With HSE06+D3, we obtain for Ga2SeS in P3m1 (remark: without LO-TO splitting) a top zone-centre optical mode of 344 1/cm. Experimentally, GaSe0.5S0.5 (alloy, layered hexagonal, P63/mmc) has a highest zone-centre phonon of 340 cm⁻¹ (Raman spectroscopy).
With GAM, we obtain for TiPd in P4/nmm (remark: doubtful: it relaxed to a cell whose proportions differ from the given one's by over 8%) a volume per atom of 16 Å^3/atom. When TiPd (Pm-3m) is measured, the volume is 16.08 Å³/atom (diffraction).
With rVV10, we obtain for SnSH2 in Cm (on the lattice of GeSH2) an average nearest-neighbour interatomic distance of 1.662 angstrom and a mean distance d_avg of the 3 nearest atoms from the Sn site of 2.573 angstrom.
Calculations on Pt3Pd6TlCd2 in C2/m with HSE12s yield a calculated E_gap of 0.0 eV.